Computed values

Ca1 O6 Ta2 (P42/mnm) by DFT-HSE06 → calculated band-gap energy 4.16 eV; vs observed: Ca1 O6 Ta2 (phase not stated): band gap 4.0 eV
S1 Se2 Te3 Y6 (C2/m) by DFT-HSE06 → calculated band-gap energy 0.00 eV
Br6 Cl1 Np1 (C2/m) by DFT-HSE06 → calculated band-gap energy 1.66 eV
Fe7 O18 Ti5 (P1) by DFT-HSE06 → calculated band-gap energy 1.44 eV
Cs2 Ir1 O6 Sr2 (C2/m) by DFT-r2SCAN → calculated band-gap energy 1.14 eV
MgNb4VO12 (P1) by DFT-HSE06 → calculated band-gap energy 1.36 eV
Al1 Cu1 F7 Na2 (Imma) by DFT-HSE06 → calculated band-gap energy 4.40 eV
Co3 Ni12 Pt1 (P4/mmm) by DFT-r2SCAN → calculated band-gap energy 0.00 eV
F7 Li2 Tc1 (C2/c) by DFT-HSE06 → calculated band-gap energy 3.80 eV
Ir1 Nb3 S8 (C2/m) by DFT-HSE06 → calculated band-gap energy 0.00 eV
La5 S8 Tl1 (I-4) by DFT-HSE06 → calculated band-gap energy 2.13 eV
F10 Hg4 Ni1 (C2/m) by DFT-HSE06 → calculated band-gap energy 2.26 eV
UIrSi (Pnma) by DFT-r2SCAN → calculated band-gap energy 0.00 eV
C8H16Cl5NbO2 (P-1) by r2SCAN+rVV10 → calculated band-gap energy 2.70 eV
CsBaTmCl6 (P-31c) by r2SCAN+rVV10 (remark: 4f levels left out) → calculated band-gap energy 6.00 eV
C24H38N2O4 (P-1) by DFT-HSE06 → calculated band-gap energy 3.87 eV
C1 Sc4 Se3 (Cmmm) by DFT-HSE06 → calculated band-gap energy 0.00 eV
Cl6 Na1 Sr1 Tb1 (P-31c) by DFT-HSE06 (remark: 4f levels left out) → calculated band-gap energy 6.58 eV
As1 Sc3 Te2 (C2/m) by DFT-r2SCAN → calculated band-gap energy 0.00 eV
Ge2 Ni1 Ru1 Y1 (I-4m2) by DFT-r2SCAN → calculated band-gap energy 0.00 eV
C18H10BrFNNiS10 (P1) by DFT-HSE06 → calculated band-gap energy 0.83 eV
Bi1 Mn2 O8 Pa1 (I-4m2) by DFT-HSE06 → calculated band-gap energy 1.99 eV
LiNiAlF6 (P42nm) by DFT-HSE06 → calculated band-gap energy 6.64 eV
Mo3 Ni2 O8 (P63mc) by DFT-HSE06 → calculated band-gap energy 2.79 eV; vs observed: band gap 1.7 eV (polar hexagonal A2Mo3O8 (kamiokite type), single crystal, optical transmittance)
O3 Pb1 Zr1 (P4mm) by DFT-HSE06 → calculated band-gap energy 3.18 eV
Cr1 Mg2 O6 W1 (P1) by r2SCAN+U → calculated band-gap energy 1.32 eV
BaAs2Te2Se6 (P-1) by DFT-HSE06 → calculated band-gap energy 1.10 eV
Tl2AgU2Se6 (C2/m) by DFT-HSE06 → calculated band-gap energy 0.00 eV
Ga1 Pt9 Y2 (P4/mmm) by DFT-r2SCAN → calculated band-gap energy 0.00 eV
Cl8 Pb2 Pu1 Rb1 (Pmmm) by DFT-HSE06 → calculated band-gap energy 3.46 eV
Ca3PdSi3 (C2/m) by DFT-r2SCAN → calculated band-gap energy 0.00 eV
I3 La4 Si4 (C2/m) by DFT-HSE06 → calculated band-gap energy 0.00 eV